Computed values

BiInHg2Sr in C2/m, No. 12, +1% biaxial strain parallel to (010) by LAK → calculated energy band gap 0.00 eV
SnAuScS4 in Imma, No. 74 by HISS → calculated energy band gap 1.08 eV
RbNiF6 in R-3m by DFT-LDA → calculated energy band gap 0.00 eV
Ga2Hf2C in R-3m, No. 166 by rMS-RPBEl → calculated energy band gap 0.00 eV
ordered Mo0.75W0.25Se2 in P-6m2, No. 187 by HSE06+D3(BJ) → calculated energy band gap 1.43 eV
HfAg2Rb2Te4 in C2/m, No. 12, +1% biaxial strain parallel to (001) by SOGGA → calculated energy band gap 0.00 eV
InLuH4F2 in I4/mmm, No. 139 by HSE06 hybrid DFT → calculated energy band gap 3.16 eV
Ti2Co4Al3 in P-3m1 by HSE06 hybrid DFT → calculated energy band gap 0.00 eV
ordered Sc2Cd0.5Zn0.5Cu in R-3m, No. 166, +0.75% biaxial strain parallel to (0001) by r²SCAN+D3(BJ)-ATM → calculated energy band gap 0.00 eV
NdSb2O4Cl in P4/mmm, No. 123 by HSE06 hybrid DFT (remark: doubtful) → calculated energy band gap 1.50 eV
RbCl2 in I4/mmm, No. 139, +3% biaxial strain parallel to (110) by HSE06 hybrid DFT → calculated energy band gap 4.32 eV
NbAl6 in C2/m, +1.6% uniaxial strain along [001] by PBEsol+DMFT → calculated energy band gap 0.00 eV
BaCoSe2O8 in R-3, spins 120° spiral by r2SCAN meta-GGA → calculated energy band gap 1.93 eV
Na2PdBr6 in R-3 by rev-vdW-DF2 → calculated energy band gap 0.90 eV
TeAsI in P2_1/m, No. 11, +2.4% (100) biaxial strain, out-of-plane dimension fixed by HSE06+D3 → calculated energy band gap 1.33 eV
C16H4I4N4 in P-1, at 1.5 GPa by HSE12s → calculated energy band gap 1.71 eV
Pt2ZrSe6 in C2/m, No. 12, -2.4% biaxial strain parallel to (001) by HSE06+D3 → calculated energy band gap 1.11 eV
ordered GaTe0.25S0.75 in Pm, No. 6, +2.25% shear deformation between [100] and [010] by LC-ωPBE → calculated energy band gap 6.61 eV
Sn3PdRh2La2 in Amm2, No. 38, -1% biaxial strain parallel to (001) by DFT (PBEsol) → calculated energy band gap 0.00 eV
Tl2Te5 in Cmc2_1, No. 36 by HSE06 hybrid DFT → calculated energy band gap 0.30 eV
Bi2SnCd in Pmmn, No. 59 by optB88-vdW → calculated energy band gap 0.00 eV
CdBeTiSe4 in I-4 by DFT-LDA → calculated energy band gap 1.28 eV
PF3 in Ama2, No. 40, +1.5% biaxial strain parallel to (100) by GW (G0W0@r²SCAN) → calculated energy band gap 10.36 eV
KSiO2H in Cmcm, No. 63, at the lattice parameters of KCO2H by r2SCAN meta-GGA → calculated energy band gap 2.33 eV
AlIn2As3 in I4/mmm, No. 139 by r²SCAN+rVV10 → calculated energy band gap 0.00 eV
AsAuF6 in Fm-3m, No. 225, at the lattice parameters of SbAuF6 by HSE06 hybrid DFT → calculated energy band gap 2.69 eV
ZrCu2Cs2Te4 in C222, No. 21, -2.25% (001) biaxial strain, out-of-plane dimension fixed by HSE06 hybrid DFT → calculated energy band gap 1.90 eV
AgSbS2 in Pnma, No. 62, +1% biaxial strain parallel to (010) by HSE06 hybrid DFT → calculated energy band gap 1.95 eV [observed: unstrained AgSbS2 (miargyrite, monoclinic, Cc): band gap 1.72 eV (powder, diffuse reflectance spectroscopy)]
Sn2HfS2Se4 in Cm, No. 8, uniaxially strained by +2.4% along [010], zero transverse strain by HSE06+D3 → calculated energy band gap 1.28 eV
C2MgN2Se2 in P2_1/c, No. 14, pressurized to 3 GPa by LAK → calculated energy band gap 3.29 eV
Pt5Ag in P-62m by HSE06 hybrid DFT → calculated energy band gap 0.00 eV
Ca3WO6 in P21/c, +0.5% biaxial strain in the (100) plane by GLLB-SC → calculated energy band gap 5.61 eV [observed: unstrained Ca3WO6 (P21/c): band gap 3.6 eV (powder, diffuse reflectance)]